r²SCAN predicts that a dilute solid solution of oxygen in tantalum molybdenum carbide (Ta₂MoC₃) (Immm) has a solution energy of O on the C site of -3.50 eV, a solution energy of O on the C site at saturation of 0.36 eV and a volume change per O atom substituting for C of 2.7 Å^3.

r2SCAN+rVV10 predicts that SbO(AsO₄) (C2/c) has an electron DOS mass of 0.44 m₀, a valence-band DOS effective mass of 5.50 m₀, a minimum interband spacing to the next-higher band over near-edge electron states of 2.36 eV, a m*e along the lightest axis of 0.41 m₀, a maximum directional electron effective mass of 0.49 m₀ and an abs(Ec↑ − Ec↓) of 0.00 eV.

r2SCAN+rVV10 predicts that In2AlAs3 (Pmn21) has a modulus of rigidity (G) of 33 GPa and a modulus of elasticity of 85 GPa.

r²SCAN gives the (210) surface of BaSrLaInO5 (Pnma) a surface energy γ of 0.85 J/m^2.

r²SCAN gives a (0001) slab of Fe-Pd compound Fe₂Pd₇ (P3̄1m) a surface energy γ of 1.31 J/m^2.

r²SCAN predicts that a (100) slab of rubidium lutetium titanium oxide (Rb₂Lu₂Ti₃O₁₀) (P2₁/c) has an ionization potential (IP) of 2.96 eV.

r²SCAN predicts that Ba2BiScO6 (Fm-3m) has a mass density of 7.04 g/cc, a decomposition energy (negative if stable) of -98 meV atom⁻¹ and an E_coh of 5.42 eV atom⁻¹.

r²SCAN predicts that magnesium niobium oxide (MgNbO₃) (P3̄c1) has a modulus of rigidity (G) of 103 GPa and a modulus of elasticity of 260 GPa.

r²SCAN predicts that the (112) surface of SrNi2B2C (I4/mmm) (no spin) has an electron work function of 3.51 eV.

r2SCAN+rVV10 predicts that NaLiSbAsO6 (R3) has a magnetization M of 0.00 μ_B/atom.

In the lab, BiTaO4 (Pnna) shows a volume of 13.72 Å³/atom (diffraction). r²SCAN gives BiTaO4 (C2/c) a mean atomic volume of 13.2 Å^3/atom.

r2SCAN, against HSE06's band edges gives interstitial H in RaSi3O7 (P21) a donor ionization energy of 1.84 eV, an acceptor level position above Ev of 4.58 eV, a deepest defect level measured from the nearest band edge of 1.84 eV and a formation energy of H_i⁺ at the VBM relative to H₂ gas of -2.60 eV.

r2SCAN+rVV10 predicts that silver at an interstitial site (Agᵢ) in zinc tin selenide (Zn₂SnSe₄) (I4̄) has a volume occupied by a single inserted Ag atom of 33.5 Å^3 and a change in total cell magnetisation on addition of one silver atom of 0.00 μ_B.

r2SCAN+rVV10 predicts that GaAs (P31m) has a magnetization M of 0.00 μ_B/atom.

r²SCAN predicts that lanthanum nickel silicide (LaNi₂Si₂) (I4/mmm) has a formation energy of -0.78 eV atom⁻¹.

r²SCAN predicts that Mg32TeSe25S6 (R3m) has a mass density of 3.96 g/cc, a decomposition energy (negative if stable) of 24 meV atom⁻¹ and an E_coh of 3.63 eV atom⁻¹.

r2SCAN+rVV10 gives copper vanadium telluride (P3m1) an incompressibility of 65 GPa.

HSE predicts that strontium zirconium titanium nitride (Sr₂ZrTiN₄) (P4mm) has a theoretical bandgap of 2.01 eV.

Experimentally, SnO2 (P42/mnm) has a volume of 11.92 Å³/atom (diffraction). HSE predicts that stannic oxide (C2/m) has a mean atomic volume of 12.7 Å^3/atom.

r²SCAN predicts that Cu₃SbTe₄ (I4̄2m) has a mass density of 6.13 g/cc, a decomposition energy (negative if stable) of 11 meV atom⁻¹, an E_coh of 3.00 eV atom⁻¹ and a total DOS at the Fermi energy of 0.26 per eV per atom.

HSE06+D3 predicts that Mg₅Te₄Se (R3̄m) has a mean atomic volume of 23.5 Å^3/atom.

r2SCAN+rVV10 predicts that Cs₂AgSbTe₄ (Fddd) has a formation energy of -0.59 eV atom⁻¹.

r²SCAN predicts that a (114) slab of Cu-Au compound CuAu₇ (I4/mmm) (slab: large) has a meta-GGA (r2SCAN) adsorption energy for *H of 0.01 eV, a meta-GGA (r2SCAN) adsorption energy for *O of 1.71 eV and a difference in adsorption energies (H minus O) at the r²SCAN level of -1.70 eV.

r²SCAN predicts that the (100) surface of PtGa (P213) has a surface energy γ of 1.15 J/m^2.